{"formula": "La2Sb", "sg": "I4/mmm", "xc": "GGA-PBEsol", "volume [Å3/atom]": 31.3, "experimental value": "volume = 32.32 Å³/atom (diffraction)"}
{"formula": "MoCoNi", "sg": "P3m1", "xc": "PET-OMat-S (machine-learned potential)", "volume [Å3/atom]": 12.6}